With r²SCAN, we obtain for Ba₂YGa (Cmcm, no. 63) a degree of current spin polarization (negative when minority-spin dominated) of 0.00 %, a lowest Drude plasma frequency in any crystal direction of 0.45 eV, a free-carrier plasma frequency along the direction where it is highest of 1.80 eV, a product of bulk resistivity and electron mean free path of 77.7 10⁻¹⁶ Ω m², a ρ × λ (best axis) of 53.2 10⁻¹⁶ Ω m² and a ρλ along the worst axis of 624.0 10⁻¹⁶ Ω m². With TASK, we obtain for orthorhombic magnesium silicon nitride (Pna2₁, no. 33) a calculated difference between the minimum direct gap and the fundamental gap with the TASK functional of 0.40 eV. With r2SCAN+DMFT at 600 K with a fixed double counting, we obtain for Mn₄FeAl₅Si₅ (I4mm, no. 107) (double counting: fixed, bands: r2scan, kelvin: 600) a relative change in ρ at one-tenth of the assumed scattering rate of 32 % and a paramagnetic DMFT electronic thermal conductivity at 600 K of 1.1 W/(m·K). Calculations on pyrochlore gadolinium titanate with r2SCAN+U yield a bulk modulus of 201 GPa. In experiments on it, the bulk modulus is 176 GPa (high-pressure X-ray diffraction). With r²SCAN, we obtain for MgSi2O5 (P-1) a density ρ of 2.43 g/cc, a ΔE vs. competing phases of 45 meV/atom and a cohesive energy per atom of 6.16 eV atom⁻¹. Calculations on K2BaNi3O6 (P-1) (temperature: 300) with Boltzmann equation in r2SCAN+U (remark: without scattering by spins) yield an isotropically averaged lattice contribution to the thermal conductivity at 300 K (DFT+U, r2SCAN functional) of 2.93 W/(m·K), a minimum over directions of the lattice thermal conductivity κ_l at 300 K from Boltzmann transport using r2SCAN with a Hubbard U correction of 1.38 W/(m·K) and a ratio of maximum to minimum directional lattice thermal conductivity at 300 K from the Boltzmann transport equation with r2SCAN+U of 3.24. Calculations on the LiSi₂As₃(100) surface (Cmc2₁, no. 36) with r2SCAN+rVV10 yield a surface formation energy of 0.7 J/m^2. With r2SCAN+rVV10, we obtain for Ba₃MgTe₂S₃ (P6₃/mcm, no. 193) a density ρ of 4.87 g/cc, a ΔE vs. competing phases of 28 meV/atom, a cohesive energy per atom of 4.44 eV atom⁻¹ and a total DOS at the Fermi energy of 0.13 per eV per atom.